DFT results

When Ba2Ca2Zn2AsPBi2 [Cm] (pressure: 1.5 GPa) is calculated with PET-OMat-S+D3(BJ) (machine-learned potential), the mean atomic volume is 28 A^3/atom.
We ran HSE06 hybrid DFT on hexagonal PdTe and found that its mean atomic volume is 21 A^3/atom. In experiments on it, the volume is 21.17 Å³/atom (diffraction).
When C2N2S [Pbca] (+1% biaxial strain in the (100) plane) is calculated with rVV10, the mean atomic volume is 17 A^3/atom. In the lab, unstrained C2N2S (Pbca) shows a volume of 18.88 Å³/atom (diffraction).
We ran r2SCAN meta-GGA on cubic Pb2ScNbO6 and found that its mean atomic volume is 13 A^3/atom.